Within r2SCAN+D3(BJ), S-site P (site 4 of 4) in W2VReS8 in Pmm2 (1-in-16 replacement) is found to have a unit-cell parameter a of 3.152 Å, a lattice parameter b of 12.17 Å, a c of 5.464 Å, a ⟨d⟩ from the doped site to its 3 NNs of 2.359 Å and a relative change in volume per atom of -0.601 %.
Within r²SCAN, Hf-site Sn in ScHfN2 in P4/mmm (1-in-8 replacement) is found to have an average DOS within approximately ±0.4 eV of the Fermi level of 0.247 states/eV per atom.
Within rVV10, a two-dimensional (2D) nanosheet of TaW2S4Se2 in Cm (2L) is found to have an average DOS within approximately ±0.2 eV of the Fermi level of 0.376 states/eV per atom.
Ni substituting for As in Cu3AsS4 in Pmn21 (1 in 4) was studied in PBEsol, where its average DOS within approximately ±0.4 eV of the Fermi level equals 0.382 states/eV per atom.
Within HSE06, a (10-10)-oriented Mg3RuPd2Sn3 surface in P-62m (6.6 Å thick layer) is found to have a calculated energy gap of 0.0 eV.
Within LDA, the (101) surface of BaCaZn in P4/nmm (11.1 Å film) (remark: doubtful) is found to have an average DOS within approximately ±0.2 eV of the Fermi level of 0.960 states/eV per atom.
Cu substituting for Zn in ZrCuSiAs-type LaZnAsO in P4/nmm (1 in 8) was studied in PBEsol, where its ΔE_sub equals 0.4 eV.
CsRb3Mg4P4 in I4mm was studied in HSE12 (remark: doubtful: it includes the strain energy of another functional's geometry), where its energy relative to the composition-weighted average of CsMgP and RbMgP in their P4/nmm forms equals 3.282 meV atom⁻¹.
Within PBEsol, a neutral Mg monovacancy in Mg2InN in R-3m (supercell size: 28 atoms, reference: pure elements) is found to have a formation enthalpy of 3.0 eV.
Pd3PtGe2 in C2/c was studied in HSE06, where its average DOS within approximately ±0.4 eV of the Fermi level equals 0.148 states/eV per atom.
Within r²SCAN, a (0 0 1)-oriented GdRuO4 surface in P2_1/c (10.8 Å thick layer) (remark: not the ground state; doubtful) is found to have a max. atomic spin moment m_s of 6.756 Bohr magnetons.
Within HSE06, Al-site Hf in chalcopyrite copper aluminum disulfide in I-42d (1-in-10 replacement) is found to have a unit-cell parameter a of 5.339 Å, a c of 10.63 Å, a ⟨d⟩ from the doped site to its 4 NNs of 2.448 Å and a relative change in volume per atom of 1.437 %.
Within WC, N-site Br in zinc-blende gallium nitride in F-43m (1-in-16 replacement) (remark: doubtful: the moment doesn't fit the electron count, so bands are partly filled on this k-mesh) is found to have a total spin moment per cell of 0.518 Bohr magnetons and a max. atomic spin moment m_s of 0.016 Bohr magnetons.
Within PBEsol, Al-site Ti in B8 aluminum phosphide (1-in-18 replacement) is found to have an average DOS within approximately ±0.4 eV of the Fermi level of 0.179 states/eV per atom.
a (1 0 0)-oriented Pt7Ni4 surface in P-1 (13.6 Å thick layer) was studied in PBEsol, where its vacuum work function equals 5.4 eV.
Heusler TiRu2Si was studied in HISS, where its calculated energy gap equals 1.0 eV. Measurements on it find a band gap of 0.24 eV (polycrystal).
Within MEAM (force field), the (11-20) surface of FeCo4Ni in P3m1 (6.1 Å film) is found to have an E_surf of 2.1 J m⁻².
Within r2SCAN+D3(BJ), Sn-site Sb in TiSn2S6 in P-31m (with 25% antimony) is found to have an average DOS within approximately ±0.4 eV of the Fermi level of 0.182 states/eV per atom.
Within r²SCAN, a neutral Ar interstitial in KCu2BiCl6 in P-1 (30 atoms per supercell) is found to have a largest displacement of a host atom of 0.960 Å.
a (0 0 1)-oriented NiAl12 surface in Im-3 (11.2 Å thick layer) was studied in r²SCAN, where its vacuum work function equals 4.1 eV.
a (1 1 0)-oriented MgLa2O4 surface in Cmce (5.0 Å thick layer) was studied in HSE06, where its calculated smallest valence-to-conduction band gap at the same k-point equals 4.090 eV.
Within PBEsol, Y-site Ta (13-fold site) in Y4Ir3Au in P4/mmm (with 6.25% tantalum) is found to have an average DOS within approximately ±0.4 eV of the Fermi level of 0.558 states/eV per atom.
NaLi2AgI4 in Aem2 was studied in r²SCAN, where its B_0 equals 17 GPa.
WCo8 in I4/mmm was studied in MACE-MPA-0 (machine-learned potential), where its elastic tensor component C44 equals 153.5 GPa, its Γ-point frequency of the computational cell's topmost phonon branch equals 241.9 cm^-1, its Poisson's ratio (Voigt–Reuss–Hill average) equals 0.276, its longitudinal sound speed in the polycrystalline material equals 5.889 km s⁻¹, its transverse sound velocity v_t of the polycrystalline aggregate equals 3.276 km s⁻¹ and its θ_D from the mean sound velocity equals 485.0 K.
a (1 1 0)-oriented PdTl2Cl6 surface in Fm-3m (13.7 Å thick layer) was studied in r²SCAN, where its VBM depth below vacuum equals 7.5 eV.
Within HSE06, Co-site W (12-fold site) in Co2Al5 in P6_3/mmc (1-in-8 replacement) (remark: doubtful: it includes the strain energy of another functional's geometry) is found to have a ΔE_sub of 1.9 eV.
YbNiAl in P-62m was studied in PBEsol, where its average DOS within approximately ±0.2 eV of the Fermi level equals 1.464 states/eV per atom.
A neutral N monovacancy (next to 6 Ti) in Ti5Hf2C2N5 in P-1 (28 atoms per supercell) was studied in r²SCAN, where its average DOS within approximately ±0.4 eV of the Fermi level equals 0.343 states/eV per atom.
Within r2SCAN+rVV10, Br-site Te (next to 1 Fe) in Cs3FeBr5 in I4/mcm (1-in-20 replacement) is found to have a total spin moment per cell of 17 Bohr magnetons and a max. atomic spin moment m_s of 3.695 Bohr magnetons.
Within PBEsol, a neutral Ti monovacancy in ZrTiCu2Si4 in P4mm (32 atoms per supercell) is found to have an average DOS within approximately ±0.4 eV of the Fermi level of 0.416 states/eV per atom.
Within rVV10, a neutral Se-on-Pt antisite (site 2 of 5) in ordered PtS0.8Se1.2 in P3m1 (60 atoms per supercell) is found to have an average DOS within approximately ±0.4 eV of the Fermi level of 0.234 states/eV per atom.
Ir3Se2Te4 in C2/m was studied in PBEsol, where its average DOS within approximately ±0.4 eV of the Fermi level equals 0.211 states/eV per atom.